Compound & Symmetry & System & Functional & Energy above the Pourbaix hull at pH = 7 and E = 0 V [eV atom⁻¹] & Dissolved plus gaseous atom fraction on an O- and H-free basis (pH = 7, E = 0 V) [%] & Volume of oxygen-bearing solid decomposition products relative to the original volume at 0 V and pH 7 \\
\hline
Sc$_{3}$Mg$_{12}$Si & No. 11 & pH: 7 & a Pourbaix diagram (r2SCAN, with tabulated energies of ions and oxides) & 4.42 & 75 & 0.3 \\
ZrAsP & Pnma & pH: 7 & a Pourbaix diagram (r2SCAN, with tabulated energies of ions and oxides) & 1.88 & 33 & 0.7 \\
Sc$_{4}$Zr$_{2}$Ti$_{3}$Al$_{19}$ & No. 123 & pH: 7 & a Pourbaix diagram (r2SCAN, with tabulated energies of ions and oxides) & 4.35 & 0.00 & 2.5 \\
Lu$_{3}$Au$_{3}$Sb$_{4}$ & No. 220 & pH: 7 & a Pourbaix diagram (r2SCAN, with tabulated energies of ions and oxides) & 1.05 & 30 & 0.0 \\